ScAl2GaO6 (R3, no. 146) was studied in SevenNet-l3i5 (machine-learned potential), where its atomic volume equals 9.8 Å3/atom. Within DFT-PBE, GaAlAsSb (R3m) (remark: doubtful: the gap is so narrow that the bands may be inverted) is found to have a hole effective mass (harmonic mean over directions) of 0.078 m_0. Within DFT-PBEsol, NbSiC2 (P63mc, no. 186) is found to have a crystallographic density Dx of 4.963 g/cm³, an average nearest-neighbour interatomic distance of 1.953 angstrom, an a-axis lattice constant of 3.182 angstrom, a c-axis lattice parameter of 11.06 angstrom and a mean distance between the niobium site and the 4 closest atoms of 2.071 angstrom. MnZn (Pm-3m, no. 221) was studied in DFT (LDA), where its density of states within about 0.2 eV of the Fermi energy equals 0.606 states/eV per atom, its Fermi-surface average of vF equals 2.780 10⁵ m/s, its spin polarization near EF equals -60.99 %, its Voigt–Reuss–Hill shear modulus equals 59.85 GPa, its VRH Young's modulus equals 160.4 GPa and its single-crystal elastic constant C11 equals 184.6 GPa. A two-dimensional crystal of In6TeSe3S2 was studied in PET-OMat-S+D3(BJ) (machine-learned potential), where its average in-plane Young's modulus of the sheet equals 46.01 N/m. IrRhCo2 (Cm) (+1% uniaxial strain along [010]) was studied in WC, where its density of states within about 0.2 eV of the Fermi energy equals 1.436 states/eV per atom, its Fermi-surface average of vF equals 3.073 10⁵ m/s, its spin polarization near EF equals -6.17 % and its largest on-site spin moment equals 1.206 μ_B. Within DFT-PBEsol, Ta3Nb2VN6 (P-6, no. 174) (-0.5% uniaxial strain parallel to [0001]) is found to have a density of states within about 0.4 eV of the Fermi energy of 0.160 states/eV per atom, an E_strain of 0.515 meV per atom and a uniaxial tensile stress (negative in compression) of -3.095 GPa. ordered CdSe0.5Te0.5 (Pmn21, no. 31) was studied in DFT-PBEsol, where its conduction-band effective mass equals 0.05 m_0. Within DFT-r2SCAN, TiSn3S8 (R-3m, no. 166) (-1% uniaxial strain parallel to [1-100]) is found to have an a-axis lattice constant of 7.322 angstrom, a c-axis lattice parameter of 17.52 angstrom, a crystallographic density Dx of 4.019 g/cm³, an average nearest-neighbour interatomic distance of 2.507 angstrom, a shortest bond length from Sn to its first coordination sphere of 2.558 angstrom and a d_max from Sn to its first coordination shell of 2.576 angstrom. Ba2TiSnO6 (P4/mmm, no. 123) (under biaxial strain of -2.4% in the (100) plane, other dimensions fixed) was studied in DFT-PBE (remark: doubtful), where its conduction-band effective mass equals 0.68 m_0. NiFe (R-3m) (+2% uniaxial strain along [11-20]) was studied in DFT-r2SCAN, where its net magnetic moment μ equals 1.72 μB per atom. Measurements on unstrained Fe0.5Ni0.5 (alloy, Fm-3m) find a saturation moment per atom of 1.69 μB (experimental value quoted from Swartzendruber et al.). SnGeSi4 (Cm, no. 8) (+1.6% uniaxial strain parallel to [100]) was studied in GFN1-xTB (tight binding), where its atomic volume equals 25.9 Å3/atom. Within DFT-r2SCAN, ordered Sc0.25In0.5Al0.25N (Cm, no. 8) (remark: doubtful: it includes the strain energy of another functional's geometry) is found to have a formation enthalpy of -0.86 eV/atom. Within DFT-PBE, Ta3VSe8 (P3m1, no. 156) is found to have a density of states within about 0.4 eV of the Fermi energy of 0.602 states/eV per atom, a spin polarization near EF of -7.46 % and a largest on-site spin moment of 1.216 μ_B. elpasolite Cs2LiYCl6 was studied in PET-OMAD-S+D3(BJ) (machine-learned potential) (remark: without LO-TO splitting), where its highest Γ-point phonon frequency equals 296 cm⁻¹. Ga2Al2P3As (Pm) (+3.6% uniaxial strain along [100]) was studied in DFT-PBEsol, where its d_max from Ga to its first coordination shell equals 2.470 angstrom and its mean strain normal to the load axis equals -0.838 %. Within HSE06@PBE, Mo2S3Te (Pmn21) is found to have a theoretical energy gap of 1.01 eV. Within WC, a two-dimensional crystal of TaVS2Se2 is found to have a spin polarization near EF of 14.05 % and a largest on-site spin moment of 1.112 μ_B. Within DFT-PBEsol, CsRbSnI6 (F-43m, no. 216) (+2.25% strain along the [111] axis, no transverse cell relaxation) is found to have an average nearest-neighbour interatomic distance of 3.139 angstrom, a shortest bond length from I to its first coordination sphere of 2.873 angstrom and a d_max from I to its first coordination shell of 2.873 angstrom. Within DFT-r2SCAN, AlTaO4 (P-4m2, no. 115) (remark: doubtful: it includes the strain energy of another functional's geometry) is found to have a formation enthalpy of -3.01 eV/atom. Within MACE-MPA-0 (machine-learned potential), InBAsSb (R3m) is found to have a frequency of the lowest Γ-point optical mode (negative values denote imaginary frequencies) of 57.98 cm⁻¹. Within DFT-PBEsol, Cr4C3N (Pm-3m, no. 221) (remark: not the ground state) is found to have a bulk modulus B0 of 286 GPa. Within DFT-r2SCAN, MgCo6Ge6 (P6/mmm) is found to have a formation enthalpy of -0.12 eV/atom. Within GFN1-xTB (tight binding), In6ScBN8 (P-42m) (remark: without LO-TO splitting) is found to have a highest Γ-point phonon frequency of 695 cm⁻¹.